DFT results

HSE06@PBE run on tantala (Ta₂O₅) [Cmmm, no. 65], (110) slab, 11.0 Å thick layer finished: theoretical lowest direct bandgap = 4.792 eV [lab value: bulk Ta2O5 (Amm2): band gap = 4.0 eV (powder, diffuse reflectance)]
PBE run on MnGe [P213] finished: N(E) within ~0.2 eV of EF = 0.459 states/eV per atom, spin polarisation of the electronic states near the Fermi level = -17.63 %, largest on-site spin moment = 2.146 Bohr magnetons [lab value: ordered moment = 1.83 μB (B20 cubic, for Mn, 10 K, neutron powder diffraction)]
SevenNet-0 (machine-learned potential) run on FeTi2S4 [C2/m] finished: E_f = -1.16 eV per atom
PBE run on Na₇LiSe₄ [P-43m, no. 215] (remark: doubtful) finished: hole effective mass mh* harmonically averaged over directions = 0.765 m_e
optB86b-vdW run on stannous oxide (SnO) [Pmn2₁, no. 31], 2D sheet, layer number N = 1 finished: VBM depth below vacuum = 5.56 eV [lab value: SnO (P4/nmm): ionisation energy = 4.65 eV (film, p-type, measured in air, photoelectron spectroscopy in air)]
r²SCAN run on C15 HfZn₂ (remark: doubtful) finished: N(E) within ~0.4 eV of EF = 0.859 states/eV per atom
PBEsol run on Si₂GeSn [R3m, no. 160] finished: a-axis lattice constant = 4.064 Å, cell parameter along the c axis = 20.11 Å, mass density = 4.288 g/cm³, mean nearest-neighbor separation = 2.446 Å, d_min (non-H atoms only) = 2.389 Å
PBE run on Al₂GaP₂As [P3m1, no. 156], neutral point defect V(Al) (next to 4 P), supercell of 24 atoms finished: average outward displacement of the defect's nearest neighbors = -0.002 Å, maximum host-atom displacement = 0.072 Å
LDA run on In₃Al₂As₅ [Imm2, no. 44] (remark: doubtful: the gap is so narrow that the bands may be inverted) finished: hole effective mass mh* harmonically averaged over directions = 0.330 m_e
PBE run on cadmium diarsenide (CdAs₂) [I4₁22, no. 98], neutral point defect As(Cd), 24-atom supercell, Cd-rich conditions (remark: doubtful: it includes the strain energy of another functional's geometry) finished: defect formation energy = 1.76 eV
WC run on InGaO₃ [R-3, no. 148] (remark: doubtful: it includes the strain energy of another functional's geometry) finished: E_f = -1.76 eV per atom
PBEsol run on Ge₂SiN₄ [Cc, no. 9], neutral point defect V(N) (site 3 of 4), supercell of 28 atoms finished: theoretical width of the largest electronic gap close to EF = 0.732 eV, theoretical energy of the lowest unoccupied state relative to the highest occupied state = 0.000 eV
PBE+D3(BJ) run on WSSe [R3m, no. 160], 2D sheet, 3L finished: mean nearest-neighbor separation = 2.454 Å, thickness between the outermost atoms = 15.67 Å, mean interlayer d-spacing = 6.205 Å
LDA run on AgCu [P4/nmm], (110) surface, 4.0 Å film (remark: doubtful: it includes the strain energy of another functional's geometry) finished: surface energy = 1.52 J/m^2
r²SCAN run on Nb₂WCN₂ [P3m1, no. 156], point defect Se(C), 1/4 substitution finished: N(E) within ~0.4 eV of EF = 0.179 states/eV per atom
PBEsol run on TaMoO₄ [P2₁/c, no. 14], (001) slab, 5.0 Å thick layer (remark: doubtful: it includes the strain energy of another functional's geometry) finished: surface energy = 1.58 J/m^2
PBE run on GeCr₂SiSe₆, 2D sheet finished: a-axis lattice constant = 6.318 Å, cell length b = 10.96 Å, mean nearest-neighbor separation = 2.391 Å, thickness between the outermost atoms = 3.257 Å, average distance from Ge to its 4 nearest neighbors = 2.387 Å
optB88-vdW run on In₃ScO₆ [R3, no. 146] finished: V/N = 13.0 A^3/atom
PBE run on PbMg₃Se₂Te₂ [R3m, no. 160] finished: a-axis lattice constant = 4.163 Å, cell parameter along the c axis = 41.39 Å
vdW-DF-C09 run on zirconium mononitride (ZrN) [P6₃/mmc, no. 194], point defect B(N), +0.8% (0001) epitaxial strain, dopant fraction 1/18 (remark: doubtful: it includes the strain energy of another functional's geometry) finished: substitution energy E_sub = 3.79 eV
SevenNet-0 (machine-learned potential) run on Sc3BiO4Se2 [Amm2] finished: E_f = -2.43 eV per atom
r²SCAN run on FeNiB2 [Pmn21], (010) surface, 15.6 Å film (remark: doubtful) finished: N(E) within ~0.2 eV of EF = 0.451 states/eV per atom
PBE run on LaAgO₂ [P6₃/mmc, no. 194], (11-20) slab, 5.8 Å thick layer finished: surface energy = 0.69 J/m^2
PBEsol run on LuFe₂ [Fd-3m, no. 227], neutral point defect Lu(Fe), supercell of 24 atoms finished: average outward displacement of the defect's nearest neighbors = 0.113 Å, maximum host-atom displacement = 0.113 Å